compound & symmetry & system & functional & remark & result & expt. \\
\hline
CCrN$_2$Nb$_2$ & Immm & -1.5% biaxial strain in the (010) plane & PET-OMat-S (machine-learned potential) & - & volume per atom 10.4 Å^3/atom & - \\
VPt3Zn2 & P4/mmm & - & DFT (PBEsol) & - & incompressibility 218 GPa & - \\
AlNbO4 & Pnc2 & - & DFT (PBEsol) & - & calculated bandgap energy 3.13 eV & - \\
Cu2CdGeSeS3 & P1 & - & DFT (r2SCAN) & - & hole eff. mass (directional harmonic avg.) 0.333 m₀; highest Γ-point phonon frequency of the simulation cell 346.8 cm⁻¹; enthalpy of mixing ΔH$_{mix}$ from the I$\bar{4}$ end members Cu$_2$CdGeSe$_4$ and Cu$_2$CdGeS$_4$ 3.613 meV atom⁻¹ & - \\
AsGa$_4$N$_2$Sb & Pmm2 & - & DFT (r2SCAN) & without LO-TO splitting & top zone-centre optical mode 622 cm⁻¹ & - \\
K2Al2Se3S & P1 & - & HSE06+BSE & - & refractive index n at 589 nm with electron-hole interaction 2.131 & - \\
NbRhGe & F-43m & - & PBEsol+DMFT & - & largest lasting magnetic moment of any d shell in the paramagnetic regime 0.006 μ_B; highest instantaneous on-site magnetic moment of the d electrons 1.709 μ_B & - \\
Br$_5$Cs$_2$MoO & I4mm & - & DFT (PBEsol) & - & formation energy -1.49 eV/atom & - \\
chalcopyrite cadmium germanium diphosphide & - & - & hybrid DFT (HSE06) & - & lowest Γ-point phonon frequency excluding acoustic modes (imaginary reported as negative) 66.84 cm⁻¹ & - \\
ordered In$_{0.25}$Ga$_{0.5}$Al$_{0.25}$As & I$\bar{4}$ & - & DFT (r2SCAN) & without LO-TO splitting & top zone-centre optical mode 344 cm⁻¹ & - \\
open-framework elemental silicon (Si24) & - & +3.38% shear strain between [010] and [001] & RS-DDH & - & calculated lowest direct band-gap energy E$_{dir}$ 1.012 eV & unstrained Si (Cmcm): smallest direct gap 1.39 eV (powder, optical absorption edge) \\
GaMg$_6$Sn & Amm2 & - & hybrid DFT (HSE06) & doubtful: the k-mesh, or the interpolation on it, may be too coarse & density of states within about 0.2 eV of the Fermi energy 0.385 states/eV per atom & - \\